| crystal | symmetry | theory | calculated band gap [eV] | experiment |
|---|---|---|---|---|
| Cs2LiAcBr6 | P21/c, monoclinic | r2SCAN+rVV10 | 5.17 | - |
| FrBiMnCl6 | P312, trigonal | HSE06 | 4.76 | - |
| CdAl2Se4 | Fd-3m, cubic | HSE06 | 2.39 | CdAl2Se4 (I-4): band gap = 2.95 eV (single crystal, 295 K, transmittance and reflectance) |
| FrBe4As3 | P4/mmm | HSE06 | 1.15 | - |